C12H8CuI2N2O4 (P21/c): theory against experiment

Volume. Calculations give 13.07 Å³/atom with r²SCAN+rVV10. Experiment gives 13.71 Å³/atom (293 K, diffraction).